Computed values

Formula & Symmetry & System & measured & Method & Remark & Result \\
\hline
Sb$_2$SeTe$_2$ & R3m & free-standing 2D crystal, number of layers: 1 & - & HSE06@PBE & doubtful & ionization energy 5.52 eV \\
zinc-blende Si$_{0.5}$Ge$_{0.5}$(110) surface & - & 21.8 Å slab, dangling bonds saturated with H & - & PBE & - & electron affinity 3.64 eV \\
Mg2ZnO3 & C2/m & (100) surface, 6.4 Å film & - & HSE06@PBE & - & computed smallest direct gap 4.072 eV \\
ScGaN2 & Pmmn & - & - & PBEsol & - & energy of formation -1.11 eV/atom \\
iron(III) bromide & R$\bar{3}$ & - & ordered moment = 4.9 μB (single crystal, for Fe, 4.8 K, single-crystal neutron diffraction) & LDA & - & largest spin moment on one atom 3.643 μB \\
ordered Cd$_{0.75}$Zn$_{0.25}$S & Cm & - & - & PBEsol & - & hole mass (harmonic mean over directions) 0.344 m_e \\
InAl5 & C2/m & neutral In vacancy, 36-atom cell, In-rich & - & PBEsol & doubtful: it includes the strain energy of another functional's geometry & defect formation energy 0.30 eV \\
α-germanium telluride(11$\bar{2}$0) surface & R3m & slab thickness = 10.6 Å & GeTe (R3m): electron affinity = 4.2 eV (2e+20 carriers per cm³, from Al-Al2O3-GeTe junction, tunnelling) & PBE & - & electron affinity 4.20 eV \\
ordered Sn$_{0.25}$Ge$_{0.75}$(11$\bar{2}$0) surface & R3m & 4.2 Å slab, dangling bonds saturated with H & - & PBE & doubtful: it includes the strain energy of another functional's geometry & surface energy relative to the bulk and H2 molecules 0.346 J/m² \\
RuIr & C2/m & - & - & LDA & doubtful: it includes the strain energy of another functional's geometry & energy of formation -0.01 eV/atom \\
AgCoSb$_2$(10$\bar{1}$0) surface & P$\bar{3}$m1 & slab thickness = 3.5 Å & - & LDA & - & mean distance to the nearest neighbour 2.531 Å; distance between the film's outermost nuclei 2.021 Å; shortest distance between two atoms 2.471 Å \\
BAlN$_2$ & Pmn2$_1$ & - & - & PBEsol & - & volume 8.0 Å³/atom \\
ordered Ga$_{0.8}$Al$_{0.2}$Sb(11$\bar{2}$0) surface & R3m & slab thickness = 4.4 Å & - & r2SCAN+D3(BJ) & doubtful: it includes the strain energy of another functional's geometry & surface energy 0.57 J/m2 \\
SnTiZr$_2$N$_4$Cl$_4$ & Fmm2 & neutral $\mathrm{Ti_{Zr}}$ center, pure-element reservoirs, 36-atom supercell & - & r2SCAN+rVV10 & - & defect formation energy 0.73 eV \\
Ag$_3$CuSO & R3m & - & - & r2SCAN & - & energy of formation -0.20 eV/atom \\
TiO2 & P3221 & (10-11) surface, 3.9 Å film & TiO2 (rutile, P42/mnm): mean surface energy = 2.2 J/m² (surface enthalpy) & PET-MAD-S 1.6 (machine-learned potential) & - & surface energy 0.62 J/m2 \\
CdI2-type tin diselenide & - & free-standing 2D crystal, layer count 2 & - & MACE-MPA-0+D3(BJ) (machine-learned potential) & - & cleavage energy 0.39 J/m2 \\
Sn$_2$ZrBa$_3$O$_9$ & P$\bar{3}$m1 & - & - & PBEsol & - & density 6.899 g/cm³; mean distance to the nearest neighbour 2.235 Å; lattice constant a 5.855 Å; lattice constant c 7.172 Å; mean distance from Sn to its 6 nearest neighbours 2.066 Å; mean distance from Zr to its 6 nearest neighbours 2.078 Å \\
ordered Sn$_{0.0625}$Ge$_{0.9375}$ & P3m1 & neutral $\mathrm{Sn_{i}}$ center, 48 atoms/cell & - & PBEsol & - & largest shift of a host atom 2.104 Å \\
ordered WSe$_{1.5}$Te$_{0.5}$ & Pmn2$_1$ & free-standing 2D crystal, number of layers: 1 & - & LDA & doubtful & electron affinity 3.59 eV \\
HfO2 & - & (001) film, about 10 Å thick & - & PBE & - & computed smallest direct gap 3.505 eV \\
MoTiN$_2$ & P$\bar{3}$m1 & - & - & MACE-MPA-0 (machine-learned potential) & - & bulk modulus 360 GPa \\
ZrTi3Si8 & C222 & neutral Si vacancy (site 1 of 3), 24-atom cell & - & PBEsol & - & density of states within about 0.4 eV of the Fermi level 0.511 states/eV per atom \\
ordered Sc$_{0.25}$In$_{0.75}$N & Pm$\bar{3}$m & - & - & PBE & - & volume 12.7 Å³/atom \\
LuCaNa$_3$Se$_4$ & P$\bar{4}$3m & neutral $\mathrm{Na_{Ca}}$ center, pure-element reservoirs, 36-atom supercell & - & PW91 & doubtful: it includes the strain energy of another functional's geometry & defect formation energy 2.03 eV \\
SnMgSTe(11$\bar{2}$0) surface & R3m & slab thickness = 14.2 Å & - & PBE & - & ionization energy 4.48 eV \\
Pt2S2SeTe & P3m1 & neutral Se-on-Te antisite, 24-atom cell, from the pure elements & - & r2SCAN+rVV10 & doubtful: it includes the strain energy of another functional's geometry & defect formation energy -0.18 eV \\
ordered Zn$_{0.75}$Cd$_{0.25}$Se & I$\bar{4}$2m & - & - & MACE-MPA-0+D3(BJ) (machine-learned potential) & - & bulk modulus 26 GPa \\
ordered Zn$_{0.25}$Cd$_{0.75}$Te$_{0.25}$Se$_{0.5}$S$_{0.25}$ & Cm & - & - & rSCAN & doubtful: it includes the strain energy of another functional's geometry & energy of formation -0.70 eV/atom \\
magnesium cobalt sulfide & Fd$\bar{3}$m & - & - & PBEsol & - & lattice constant a 9.665 Å \\
ordered Sc$_{0.6}$In$_{0.2}$Al$_{0.2}$N(010) surface & Imm2 & slab thickness = 9.0 Å & - & r2SCAN & - & ionization energy 4.09 eV \\
ordered Mg$_{0.5}$Zn$_{0.5}$O(11$\bar{2}$0) surface & P3m1 & slab thickness = 4.9 Å & Mg0.5Zn0.5O (alloy): band gap = 4.5 eV (film) & LDA & - & computed band gap 2.12 eV \\